According to HSE06@PBE, a neutral silicon antisite on the germanium site (site 2 of 2) in ordered SnGe1.5Si0.5N4 (space group C2, No. 5) (28-atom host supercell) has a computed largest Eg near the Fermi energy of 2.378 eV and a computed ε(lowest unoccupied) − ε(highest occupied) of 2.378 eV.
At the DFT (r2SCAN) level, the (001) surface of PbWS4 (space group I41/a) (3.9 Å film) shows a CBM depth below vacuum of 4.85 eV.
At the RPBE level, the (110) surface of TiCoCuAl (space group P4mm) (4.0 Å film) shows an E_vac − EF of 3.80 eV.
According to DFT-PBE, the (010) face of NiPdSi2 (space group Pmc21, No. 26) (11.7 Å thin film) (remark: doubtful: it includes the strain energy of another functional's geometry) has a surface formation energy of 1.69 J/m2.
At the DFT-PBEsol level, the (001) face of rock-salt scandium nitride (15.8 Å thin film) shows an electronic DOS in a window of about ±0.2 eV centered on the Fermi energy of 0.016 states/eV per atom.
According to HSE06+D3(BJ)-ATM, an antimony-on-selenium substitution (site 3 of 3) in ordered SnSe1.75S0.25 (space group P3m1, No. 156) (sublattice concentration 1/21) (remark: doubtful) has a computed largest Eg near the Fermi energy of 0.482 eV.
At the r2SCAN+SOC level, TiZrHfN3 (space group P3m1, No. 156) shows an electronic DOS in a window of about ±0.4 eV centered on the Fermi energy of 0.339 states/eV per atom.
At the DFT (LDA) level, PbAu2Ca2 (space group P4/mbm, No. 127) shows a length of lattice vector a of 7.833 angstrom, a cell parameter along the c axis of 3.803 angstrom, a mass per unit volume of 9.699 g/cm³, an average nearest-neighbour interatomic distance of 2.899 angstrom and a minimum distance between any two atoms of 2.760 angstrom. When it is measured, a = 8.038, c = 3.825 Å (293 K, diffraction).
According to DFT (LDA), silver subfluoride (Ag2F) (space group P-3m1, No. 164) has a length of lattice vector a of 2.889 angstrom, a cell parameter along the c axis of 5.685 angstrom, a mass per unit volume of 9.488 g/cm³, an average nearest-neighbour interatomic distance of 2.416 angstrom and a minimum distance between any two atoms of 2.416 angstrom. In experiments on it, a = 2.989 Å (anti-CdI2 type) and the density is 8.6 g/cm³ (hexagonal).
At the rev-vdW-DF2 level, a bismuth-on-zirconium substitution in PtZrS4 (space group P3m1, No. 156) (sublattice concentration 1/4) (remark: doubtful: it includes the strain energy of another functional's geometry) shows a substitutional energy of 5.04 eV.
According to hybrid DFT (HSE06), the (010) surface of GaAl3PSb3 (space group Cm) (6.3 Å film) (remark: doubtful: the step to a band edge, which was taken from another method's bands, may not hold here) has a CBM depth below vacuum of 4.86 eV.
According to DFT-PBE, the (110) face of Zn2PdPt (space group Pmmm, No. 47) (8.7 Å thin film) has an electronic DOS in a window of about ±0.2 eV centered on the Fermi energy of 0.314 states/eV per atom.